Calculated properties

A (101) film of TaRu5Si4 (about 9 Å thick (on the ordered crystal's own axes), with Co for the outermost Ru) was studied in DFT-PBEsol, where its vacuum work function equals 4.83 eV.
Fe₇Ni [P4/mmm] was studied in DFT-PBEsol, where its DOS near EF (about ±0.4 eV) equals 1.032 states/eV per atom, its spin polarization near EF equals -7.41 %, its largest atomic spin magnetic moment equals 2.447 Bohr magnetons, its MAE per atom (> 0 for easy axis) equals -0.020 meV/atom, its uniaxial magnetocrystalline anisotropy constant Ku (positive for easy axis) equals -0.290 MJ/m³ and its orbital magnetic moment of the most magnetic element equals 0.045 Bohr magnetons.
Within DFT-r2SCAN, Cr_Ga in zinc-blende gallium(III) nitride (3.7% Cr substitution) is found to have a lattice parameter a of 4.501 angstrom, a ⟨d⟩ from the doped site to its 4 NNs of 1.954 angstrom and a per-atom volume change ΔV/V0 of 0.199 %.
Within DFT-r2SCAN, potassium tetrafluorozincate [I4/mmm] is found to have a cell volume per atom of 15.3 Å3/atom. When it is measured, the volume is 15.42 Å³/atom (diffraction).
Within DFT-r2SCAN, Re_Hf in tetragonal strontium hafnate [I4/mcm] (1/8 substitution) (remark: doubtful: two programs disagree under PBEsol) is found to have a largest atomic spin magnetic moment of 1.688 Bohr magnetons.
Within DFT-r2SCAN, the (1 1 0) surface plane of Zn₂OSe [I-42d] (d_slab = 3.6 Å) is found to have a surface energy of 0.36 J m-2.
Within DFT-HSE06, La₂Sc₂O₄SeS [Amm2] is found to have an average distance between S and its 21 nearest neighbours of 3.540 angstrom.
Within DFT-HSE06, the (101) surface of Ca5PdAg4 [P4/mmm] (10.6 Å film) (remark: doubtful: it includes the strain energy of another functional's geometry) is found to have a surface energy of 0.71 J m-2.
Within DFT (LDA), the (11-20) surface plane of copper indium sulfide [R3m] (d_slab = 5.8 Å) is found to have a conduction band minimum below the vacuum level of 4.84 eV. As measured, CuInS2 (chalcopyrite, I-42d) has an electron affinity of 4.04 eV.
Within DFT-PBEsol, Pt_Cu in La₂CoCuC [P4/mmm] (1/6 substitution) is found to have a DOS near EF (about ±0.4 eV) of 0.599 states/eV per atom.
La₃Ti₂N₆ [I4/mmm] was studied in HISS, where its DOS near EF (about ±0.4 eV) equals 0.180 states/eV per atom.
Nb_Sc⁰ in Ba₃Sc₂NbO₉ [P-3m1] (30-atom supercell, referenced to the pure elements) was studied in DFT-HSE06 (remark: doubtful: it includes the strain energy of another functional's geometry), where its E_f equals -4.62 eV.
Ag4CoIr3Te8 [R-3m] was studied in MACE-MPA-0 (machine-learned potential), where its shear modulus (VRH average) equals 20.79 GPa, its Young's modulus (Voigt–Reuss–Hill average) equals 56.64 GPa, its single-crystal elastic constant C11 equals 96.06 GPa, its single-crystal elastic constant C12 equals 44.28 GPa, its single-crystal elastic constant C13 equals 46.46 GPa and its single-crystal elastic constant C33 equals 171.8 GPa.
Within DFT-PBEsol, V_O⁰ (site 3 of 3) in GeSi₄O₁₀ [F222] (30-atom supercell, referenced to the pure elements) (remark: doubtful: it relaxed to a cell whose proportions differ from the given one's by over 8%) is found to have an E_f of 5.37 eV.
Nᵢ⁰ in Ga₇AlN₅P₃ [Pm] (32-atom simulation cell) was studied in DFT-PBEsol (remark: doubtful: the moment doesn't fit the electron count, so bands are partly filled on this k-mesh), where its total spin moment ms of the cell equals 0.503 Bohr magnetons and its largest atomic spin magnetic moment equals 0.172 Bohr magnetons.
Within PBEsol+DMFT, D03 Fe₃Ge is found to have a maximum long-time d-shell magnetic moment in the paramagnetic phase of 2.350 Bohr magnetons and a largest instantaneous d-shell magnetic moment of 2.607 Bohr magnetons.
The (1 1 1) surface plane of Cu3Au-type MgPt₃ (d_slab = 9.0 Å) was studied in DFT-HSE06, where its calculated VBM–CBM gap equals 0.00 eV.
Within DFT-r2SCAN, P_Sb⁰ (site 2 of 5) in In₅AlPSb₅ [P1] (36-atom supercell, referenced to the pure elements) is found to have an E_f of -0.04 eV.
V_C⁰ (4-fold site) in GeSi₄C₄Sn [Cm] (30-atom supercell, referenced to the pure elements) was studied in DFT-r2SCAN, where its E_f equals 3.79 eV.
Within BEEF-vdW, Sc₄AsS₃ [I4/mmm] (remark: doubtful: it includes the strain energy of another functional's geometry) is found to have an E_form of -1.77 eV per atom.
Within DFT-PBEsol, Nb₇Ir₆ [R-3m] is found to have a calculated VBM–CBM gap of 0.00 eV.
Within DFT-r2SCAN, Mg substituting for Ta in C15 TaV2 [Fd-3m] (1 in 8) is found to have an energy of substitution of 2.19 eV.
The (11-20) surface of Sc2InSe [P63/mmc] (3.6 Å film) was studied in DFT-HSE06, where its calculated VBM–CBM gap equals 0.00 eV.
The (100) surface of Zr4NiS8 [C2/m] (8.4 Å film) was studied in DFT-PBEsol, where its vacuum work function equals 4.08 eV.